First-principles data

With PBE, we obtain for CsCl-type OsZr a cell length a of 3.276 Å. Experimentally, it has a = 3.263 Å (diffraction).